Q: What does DFT (PBE) give for Mg3ZnO4 in Pmmm (+3.38% shear strain between [001] and [100])?
A: The direction-averaged hole mass m$_h$ (harmonic mean) is 1.566 m_0, the strain energy is 2.385 meV/atom and the shear stress τ is 2.327 GPa.

Q: What does DFT (PBEsol) give for Ru$_4$NbTa$_3$ in Pmmm (under 3 GPa)?
A: The calculated band-gap energy is 0.00 eV.

Task: estimate the DFT (r2SCAN) result for FeZr$_6$TeS in P-6.
Answer: lattice parameter a 7.624 Å, cell length c 3.526 Å, crystal density 7.138 g/cm³ and mean nearest-neighbor separation 2.699 Å

Q: What does DFT (PBEsol) give for AlCuCoTa in P4mm?
A: The density of electronic states g(E) within roughly 0.2 eV on either side of the Fermi level is 0.655 states/eV per atom and the Fermi-surface average of v$_F$ is 3.495 10⁵ m/s.

Q: What does DFT (PBEsol) give for SiSe$_2$ (silicon diselenide) in P3$_1$21 ((0001) plane strained biaxially by +0.5%)?
A: The lowest optical-branch frequency at the BZ center (negative for an imaginary mode) is 30.36 cm⁻¹.

In experiments on ZnMgO2 (alloy, P63mc), the band gap is 4.5 eV (film).
Task: estimate the PBE+D3(BJ) result for ZnMgO$_2$ in R-3m.
Answer: calculated minimum direct band gap 2.971 eV

Q: What does DFT-LDA give for C54 titanium digermanide (shear strain of +4.5% between the [001] and [010] directions)?
A: The density of electronic states g(E) within roughly 0.2 eV on either side of the Fermi level is 0.359 states/eV per atom.

Task: estimate the DFT (PBEsol) result for ZnTlGaO4 in R3m (+2.25% biaxial strain in the (10-10) plane).
Answer: average volume per atom 12.5 A^3/atom

Task: estimate the DFT (PBE) result for Sc$_3$YO$_6$ in R3 ((11-20) plane strained biaxially by +1.5%).
Answer: cell length c 14.70 Å, crystal density 4.170 g/cm³, mean nearest-neighbor separation 2.095 Å, minimum first-shell distance around O 2.064 Å, maximum first-shell O–neighbour separation r$_{max}$ 2.403 Å and strain along the (11-20) plane normal -1.243 %

When unstrained SiO2 (phase not stated) is measured, the band gap is 9.0 eV (indirect).
Task: estimate the PBE+D3(BJ) result for high quartz (silica) (+2% uniaxial deformation along [0001]).
Answer: calculated band-gap energy 5.88 eV

In the lab, unstrained SiC (3C, F-43m) shows a band gap of 2.39 eV (298 K).
Task: estimate the HSE06@PBE result for 3C-silicon carbide in F-43m ((111) plane strained biaxially by -1%).
Answer: calculated band-gap energy 2.21 eV

Task: estimate the HSE06@PBE result for CdZn$_4$MgO$_6$ in P3m1 ((0001) plane strained biaxially by -0.8%).
Answer: calculated minimum direct band gap 1.871 eV

Q: What does DFT (PBEsol) give for Nb$_2$ZrPb$_3$O$_9$ in P4mm (-0.8% uniaxial deformation along [001])?
A: The density of electronic states g(E) within roughly 0.4 eV on either side of the Fermi level is 0.288 states/eV per atom, the strain energy is 0.695 meV/atom and the uniaxial stress (+ tensile, − compressive) is -1.978 GPa.

In the lab, MoWS2Se2 (alloy, P63/mmc) shows an optical gap of 1.74 eV (nanostructure, UV-Vis absorbance).
Q: What does SCAN give for MoWS$_2$Se$_2$ in P3m1?
A: The calculated minimum direct band gap is 1.515 eV.

Q: What does DFT (PBE) give for NaSbF$_4$ (sodium tetrafluoroantimonate) in R-3m?
A: The second-order elastic constant C$_{33}$ is 58.34 GPa and the second-order elastic constant C$_{44}$ is 21.85 GPa.

Task: estimate the DFT (PBE) result for W$_2$TeO$_9$ in Cmmm (-1.2% uniaxial deformation along [001]).
Answer: calculated minimum direct band gap 1.462 eV